zinc selenide (at 1 GPa) was studied in DFT-PBEsol, where its volume per atom equals 22 Å³/atom. In the lab, ZnSe (F-43m) at ambient pressure shows a volume of 22.76 Å³/atom (diffraction).